* Ba2Y2AsP (space group Imma): HSE03 atomic volume 36.6 Å³ per atom
* body-centered cubic W: GFN1-xTB (tight binding) atomic volume 17.1 Å³ per atom [experiment: volume 15.85 Å³/atom (298 K, diffraction)]
* CdHg3ZnS5 (space group Imm2), at 2 GPa: PBEsol atomic volume 23.2 Å³ per atom
* Na2Ga2OSe3 (space group C2): HISS atomic volume 22.2 Å³ per atom
* LiO (space group P-62m), P = 3 GPa: PET-OMat-S (machine-learned potential) atomic volume 8.1 Å³ per atom [experiment: LiO (P63/mmc) at ambient pressure: volume 8.47 Å³/atom (diffraction)]
* TiTaNb2Mo4 (space group R-3m): PBEsol atomic volume 16.1 Å³ per atom
* MoPt (space group Pmma), +0.5% uniaxial deformation along [001]: PBEsol atomic volume 14.9 Å³ per atom
* Sn3Se4Te2 (space group P3m1): optPBE-vdW atomic volume 29.9 Å³ per atom
* CdSnZn2Te4 (space group I-4), -1.5% uniaxial deformation along [001]: LDA atomic volume 31.6 Å³ per atom
* karrooite (MgTi2O5) (space group Cmcm): rigid-ion Morse (force field) atomic volume 11.7 Å³ per atom [experiment: volume 11.37 Å³/atom (diffraction)]
* Na2InNbO4 (space group I-42m): r2SCAN atomic volume 16.4 Å³ per atom
* TaFeNiAl (space group I-4m2): PBEsol atomic volume 12.9 Å³ per atom